Simulation summary

formula, symmetry, system, functional, remark, result, observed
MoW, -, "thin film exposing the (111) face, slab thickness of about 7 Å", optB86b-vdW, -, density of states within about 0.2 eV of the Fermi energy 0.834 states/eV per atom, -
Pd5Ti3, P4/mmm, "tin-on-palladium substitution (Sn_Pd) (next to 2 Pd and 8 Ti), sublattice concentration 1/20", SevenNet-l3i5 (machine-learned potential), -, substitutional energy 0.4 eV, -
Cu6Pt5, P1, "neutral platinum monovacancy (V_Pt) (site 2 of 5), 33 atoms/cell", HSE06 hybrid DFT, -, density of states within about 0.4 eV of the Fermi energy 0.397 states/eV per atom, -
Li8SO3, Pm-3m, -, optB88-vdW, -, calculated band gap E_g 3.4 eV, -
silver chromium thiophosphate, P2/c, "cadmium-on-silver substitution (Cd_Ag), sublattice concentration 1/4", r2SCAN meta-GGA, not the ground state, calculated widest gap in the density of states around E_F 1.192 eV; calculated electronic gap between occupied and empty levels 0.000 eV, "undoped AgCrP2S6 (P2/c): optical gap 1.32 eV (300 K, absorption onset from transmission and reflection)"
Ni14MnAs, P4/mmm, "neutral nickel monovacancy (V_Ni) (site 3 of 5), 32-atom supercell, elemental reference states", r2SCAN+rVV10, doubtful: it includes the strain energy of another functional's geometry, formation energy 1.8 eV, -
InSr2KBr6, R3, "tellurium-on-bromine substitution (Te_Br) (site 1 of 2), sublattice concentration 1/18", r2SCAN+rVV10, -, total spin moment m_s of the cell 1 μ_B; largest atomic spin magnetic moment 0.297 μ_B, -
ZrVSnSe6, Cm, "sheet, 2 layers", HSE06+D3(BJ), "doubtful: the cells may be in different spin or electronic states, so their differences needn't come from the stated change", net magnetization 0.1 μ_B/atom, -
AlCoTa, P-62m, -, DFT (PBEsol), -, density of states within about 0.4 eV of the Fermi energy 0.644 states/eV per atom, -
SrPt4Ga2, P42/mnm, -, DFT (PBEsol), without LO-TO splitting, top zone-centre optical mode 230 cm⁻¹, -
Yb3PbO, Pm-3m, "Sc substituting for Yb, 16.7% Sc", optB86b-vdW, -, density of states within about 0.4 eV of the Fermi energy 0.466 states/eV per atom, -
(11-20)-oriented potassium lanthanum sulfide surface, R-3m, t_film = 4.2 Å, r2SCAN+D3(BJ)-ATM, -, EA 1.5 eV, -
hafnium disulfide, R-3m, "2D form, N = 4 layers", HSE06+D3, -, mean nearest-neighbor separation 2.533 angstrom; thickness between the outermost atoms 21.30 angstrom; mean interlayer distance 6.145 angstrom, -
Sc4ZrN5, Immm, -, DFT (PBEsol), -, "density of states within about 0.2 eV of the Fermi energy 0.140 states/eV per atom; Voigt–Reuss–Hill shear modulus 172.8 GPa; polycrystalline Young's modulus (Hill) 412.9 GPa; polycrystalline Poisson's ratio ν (Hill average) 0.195; speed of sound (longitudinal, polycrystalline) 9.516 km s⁻¹; polycrystalline transverse sound velocity 5.858 km s⁻¹", -
ZrTeS4, -, "niobium-on-tellurium substitution (Nb_Te) in a sheet, sublattice concentration 1/6", HSE06 hybrid DFT, doubtful, calculated widest gap in the density of states around E_F 1.130 eV; calculated electronic gap between occupied and empty levels 1.130 eV, -
BiCuO3, -, "thin film exposing the (001) face, thickness ≈ 13 Å, indices referred to the ordered cell, P substituted for the outermost Bi", DFT (PBEsol), -, ionization potential (IP) 6.7 eV, -